Simulation summary

LiCu3Al4O8 (C2), -1% (010) biaxial strain
functional: DFT-PBEsol
mean atomic volume: 11.2 Å3/atom

TiWAl2 (Pmmm)
functional: DFT-PBEsol
frequency of the lowest Γ-point optical mode (negative values denote imaginary frequencies): 31.39 cm-1

Sn4SSeTe2 (P2/m)
functional: DFT-PBE
Hill shear modulus: 27.77 GPa
Young's modulus (Voigt–Reuss–Hill average): 69.15 GPa

Li5Mn3P4O16 (Pm)
functional: PBE+U
largest atomic spin magnetic moment: 4.600 μ_B

tetragonal BaTiO3 (P4mm), +1.5% biaxial strain in the (100) plane
functional: DFT-PBEsol
lattice constant c: 4.121 Å
mass per unit volume: 5.954 g/cm^3
average nearest-neighbor distance: 2.083 Å
shortest center-to-vertex distance in the Ti coordination polyhedron: 1.822 Å
longest Ti bond length in the first coordination shell: 2.300 Å
strain component in the direction normal to (100): -0.994 %
measured: unstrained BaTiO3 (P4mm): density 5.9 g/cm³ (single crystal, given as specific gravity); unstrained BaTiO3 (ferroelectric tetragonal perovskite, P4mm): a = 3.992, c = 4.036 Å (300 K)

Sc2YAlO6 (R3)
functional: DFT-PBEsol
remark: doubtful
directionally averaged hole effective mass (harmonic mean): 1.843 m_e

quartz-type germanium dioxide
functional: DFT-PBE
elastic modulus C33: 95.11 GPa
elastic modulus C44: 33.23 GPa
polycrystalline longitudinal elastic wave velocity v_l: 4.240 km/s
isotropic aggregate V_S: 2.534 km/s
θ_D from the mean sound velocity: 343.2 K
measured: C33 118.8 GPa (single crystal, Brillouin scattering), C44 37 GPa (single crystal, Brillouin scattering), longitudinal speed of sound 4.1 km/s (α-quartz, polycrystal), transverse speed of sound 2.55 km/s (α-quartz, polycrystal); GeO2 (tetragonal, P42/mnm): Debye temperature 870 K

RbKMg2F6 (P4/mmm)
functional: DFT-PBEsol
mean atomic volume: 13.0 Å3/atom